With GGA-PBEsol, we obtain for Y9Zr4Rh4Sb13 in Imm2 a volume per atom of 25.5 Å³/atom.
With r2SCAN+U, we obtain for Zn3Fe2O6 in R3m a volume per atom of 11.3 Å³/atom.
As measured, CoCO3 (R-3c) has a volume of 9.39 Å³/atom (diffraction). Calculations on CoCO3 in R-3c with GGA-PBE yield a volume per atom of 9.6 Å³/atom.
With r2SCAN+rVV10, we obtain for the cesium hafnium chloride Cs2HfCl6 in Fm-3m a volume per atom of 30.3 Å³/atom.